DFT results

KAlMo2O8 (space group P-3m1, No. 164)
functional: HSE06 hybrid DFT
formation energy: -2.3 eV per atom

RbCd4As3 (space group R-3m, No. 166)
functional: r2SCAN+rVV10
formation energy: -0.3 eV per atom

NiIr2 (space group Immm, No. 71)
functional: r2SCAN meta-GGA
formation energy: 0.0 eV per atom

geikielite (MgTiO3) (space group R-3)
functional: optB86b-vdW
formation energy: -3.2 eV per atom
expt.: formation enthalpy -1570 kJ/mol (298 K, Kubaschewski's thermochemical tables)